HSE06 run on monoclinic Sc4TiO8 (C2/m), biaxial ε_∥ = -0.75%, (010) plane finished: V/N = 12.0 Å³/atom
r2SCAN run on orthorhombic La2Ag4ZnIn3 (Amm2) finished: V/N = 23.7 Å³/atom
PBEsol run on tetragonal Na2HgSiSe4 (I-42m) finished: V/N = 27.8 Å³/atom
r2SCAN run on InAsO4 (Cmmm) finished: V/N = 11.0 Å³/atom
r2SCAN run on Sn3MgSe2Te2 (R3m) finished: V/N = 28.7 Å³/atom
PET-OMat-S (machine-learned potential) run on MgYCo4 (F-43m) finished: V/N = 14.4 Å³/atom
LDA run on trigonal HfPtSSe3 (P3m1) finished: V/N = 21.4 Å³/atom
r2SCAN run on Cd2Hg2ZnS5 (R3m) finished: V/N = 24.4 Å³/atom
PET-OMat-S (machine-learned potential) run on monoclinic Sr2Ag3In (Cm) finished: V/N = 27.4 Å³/atom
r2SCAN run on tetragonal NiZnGa (P42/mmc) finished: V/N = 14.7 Å³/atom
PET-OMAD-S (machine-learned potential) run on Ti2MoSi6 (C222) finished: V/N = 13.6 Å³/atom
r2SCAN run on cubic Ag2LiGaF6 (Fm-3m) finished: V/N = 11.5 Å³/atom
PBEsol run on tetragonal CuBiOTe (P4/nmm), -0.75% [100] uniaxial strain finished: V/N = 19.0 Å³/atom
PET-OMAD-S (machine-learned potential) run on hexagonal MgIn2 (P-62m) finished: V/N = 23.8 Å³/atom
r2SCAN run on tetragonal ordered Hg0.6Zn0.4Te (I-4m2), +2.4% [001] uniaxial strain finished: V/N = 32.8 Å³/atom
rVV10 run on rhombohedral ordered InSe0.75S0.25 (R3m), at 2 gigapascals finished: V/N = 28.1 Å³/atom
HSE06+D3 run on orthorhombic S (Cmme), at 4 gigapascals finished: V/N = 20.6 Å³/atom [lab value: S (Fddd) at ambient pressure: volume = 25.76 Å³/atom (298 K, diffraction)]
PBEsol run on orthorhombic BaMgS2 (Cmcm) finished: V/N = 25.5 Å³/atom
rVV10 run on monoclinic ZnN6 (P21/c), biaxial ε_∥ = +1%, (001) plane finished: V/N = 14.0 Å³/atom
EAM (force field) run on Ni3Cu (R-3m) finished: V/N = 11.1 Å³/atom
HSE06 run on tetragonal TaNb2Mo2Rh (I4mm) finished: V/N = 16.3 Å³/atom
PBEsol run on tetragonal Cs2PoBr2Cl4 (I4/mmm) finished: V/N = 33.9 Å³/atom
PBEsol run on AuSb (I4/mmm) finished: V/N = 22.7 Å³/atom
r2SCAN-L run on TiMoNiAu (P4mm) finished: V/N = 15.1 Å³/atom
r2SCAN run on rhombohedral ordered In0.2Ga0.8P0.4As0.6 (R3m), biaxial ε_∥ = -2.4%, (0001) plane finished: V/N = 22.0 Å³/atom
r2SCAN run on trigonal TaWMo2N4 (P-3m1), at 6 gigapascals finished: V/N = 10.0 Å³/atom
PET-OMAD-S (machine-learned potential) run on Al5NAs4 (R3m) finished: V/N = 20.2 Å³/atom
SevenNet-0 (machine-learned potential) run on Hf2N (Pnnm) finished: V/N = 15.4 Å³/atom
r2SCAN+rVV10 run on Hg6S3SeTe2 (P3m1) finished: V/N = 29.0 Å³/atom
PBEsol run on rhombohedral Ba2BiNbO6 (R-3), biaxial ε_∥ = -1%, (0001) plane finished: V/N = 15.4 Å³/atom
PET-MAD-S 1.6 (machine-learned potential) run on orthorhombic La4Cu3Ge (Pmm2), biaxial ε_∥ = +0.8%, (001) plane finished: V/N = 25.3 Å³/atom
revPBE0 run on rhombohedral Pb4CdS5 (R-3m) finished: V/N = 25.7 Å³/atom